{"formula": "CaRhP", "sg": "I41md", "xc": "TM", "formation energy from the elements [eV atom⁻¹]": -0.93}
{"formula": "MgCdZnS3", "sg": "No. 8", "xc": "r2SCAN", "static relative permittivity": 7.9}
{"formula": "In4NP2Sb", "sg": "No. 115", "xc": "TPSS", "formation energy from the elements [eV atom⁻¹]": 0.05}
{"formula": "Ag2Al2TeSe3", "sg": "No. 5", "xc": "LDA", "V/N [Å3/atom]": 24.8}
{"formula": "Al4GaN5", "sg": "No. 166", "xc": "PET-MAD-S 1.6 (machine-learned potential)", "V/N [Å3/atom]": 8.5}
{"formula": "LiI", "sg": "P-3m1", "xc": "vdW-DF3-opt1", "calculated Eg (direct) [eV]": 4.011, "observed": "LiI (rock salt, Fm-3m): band gap 6.1 eV (mostly low-temperature values)"}
{"formula": "Sc3SbBi2", "sg": "No. 164", "xc": "HSE06", "V/N [Å3/atom]": 26.4}
{"formula": "LaLu2In", "sg": "No. 123", "xc": "HSE12s", "density of states N(E) averaged over approximately EF ± 0.2 eV [states/eV per atom]": 0.800, "mean magnitude of the group velocity on the Fermi surface [10⁵ m/s]": 3.256}
{"formula": "MgZn2S3", "sg": "No. 156", "case": "constrained to the MgCd2S3 lattice", "xc": "HSE06", "lowest q = 0 optical phonon frequency ν_opt (minus sign if imaginary) [cm^-1]": 42.40}
{"formula": "CsRbTeF6", "sg": "P3", "xc": "LDA", "calculated Eg (direct) [eV]": 4.161}
{"formula": "Ta2MoCr", "sg": "No. 225", "xc": "MVS", "density of states N(E) averaged over approximately EF ± 0.2 eV [states/eV per atom]": 0.932, "mean magnitude of the group velocity on the Fermi surface [10⁵ m/s]": 5.001}
{"formula": "ZrSn2N4", "sg": "No. 160", "xc": "PET-OMAD-S+D3(BJ) (machine-learned potential)", "formation energy from the elements [eV atom⁻¹]": -0.56}
{"formula": "BeCu2PbSe4", "sg": "I-42m", "xc": "MS-PBEl", "remark": "doubtful: it includes the strain energy of another functional's geometry", "formation energy from the elements [eV atom⁻¹]": -0.29}
{"formula": "1T-SnSe2", "sg": "P-3m1", "case": "at 2 GPa", "xc": "rVV10", "V/N [Å3/atom]": 25.7, "observed": "SnSe2 (P-3m1) at ambient pressure: volume 25.64 Å³/atom (diffraction)"}
{"formula": "HfTiTaN3", "sg": "I4mm", "xc": "HSE06", "remark": "doubtful: it includes the strain energy of another functional's geometry", "formation energy from the elements [eV atom⁻¹]": -1.51}
{"formula": "WSeTe", "sg": "No. 12", "case": "-3% biaxial strain parallel to (100)", "xc": "optPBE-vdW", "V/N [Å3/atom]": 24.3}